When Cs3 K3 S2 Se3 Te1 in R3 is calculated with HISS (remark: doubtful), the hole mass (harmonic mean over directions) is 3.252 m_e.
We ran SevenNet-0 (machine-learned potential) on Hg3 S1 Se1 Te1 in Cm and found that its volume is 31 Å³ per atom.
We ran DFT-PBEsol on Ni1 Pd4 in Fmmm and found that its volume is 14 Å³ per atom.
When Al1 As2 Ga2 In1 Sb2 in Cm is calculated with SevenNet-0 (machine-learned potential), the lowest optical phonon at the zone centre (negative if imaginary) is 53.39 cm⁻¹.
When K1 Rb1 S5 in Cm (external pressure of 3 GPa) is calculated with DFT-r2SCAN, the volume is 25 Å³ per atom.
We ran PET-OMAD-S (machine-learned potential) on Ag2 Hg2 S5 Sc2 Te1 in P1 and found that its volume is 25 Å³ per atom.
We ran WC on Pt2Mg3In in Pn-3m (remark: doubtful: it includes the strain energy of another functional's geometry) and found that its energy of mixing from PtIn2 and PtMg2 in the Fm-3m structure is -23.42 meV/atom.
When H5 Ir1 Sr2 in I4mm is calculated with DFT-PBEsol, the bulk modulus is 46 GPa.
We ran B3LYP on ScRhTe in F-43m and found that its theoretical smallest direct gap is 1.495 eV.
We ran DFT-r2SCAN on SrLu2S4 in Fd-3m and found that its static permittivity is 12.
Measurements on ZnSnO3 (R-3) find a band gap of 3.7 eV (powder, optical absorption). When ilmenite-type ZnSnO₃ is calculated with HISS, the theoretical band gap is 4.7 eV.
When RbKCl2 in Fm-3m is calculated with revPBE0, the theoretical smallest direct gap is 7.019 eV.
We ran DFT-PBEsol on Co3 Ta4 in P6/mmm and found that its energy of formation is -0.2 eV per atom.
When As2 P1 Sb3 Sc6 in C2/m is calculated with MACE-MPA-0 (machine-learned potential), the bulk modulus is 74 GPa.
We ran DFT-PBEsol on Cu1 In4 Sb1 in C2/m (constrained to the AgIn₄Sb lattice) and found that its mean distance to the nearest neighbour is 3.025 Å and its mean distance from the Cu site to its 12 nearest neighbours is 3.233 Å.
We ran DFT-PBEsol on Ruddlesden–Popper Cs₃Cd₂Cl₇ and found that its volume is 31 Å³ per atom.